Task: estimate the r2SCAN meta-GGA result for NaTlO$_2$ (#141).
Answer: volume 13.4 Å³/atom

Q: What does DFT (PBE) give for CrF$_2$ (#12)?
A: The volume is 16.5 Å³/atom.
In experiments on CrF2 (P21/c), the volume is 12.96 Å³/atom (diffraction).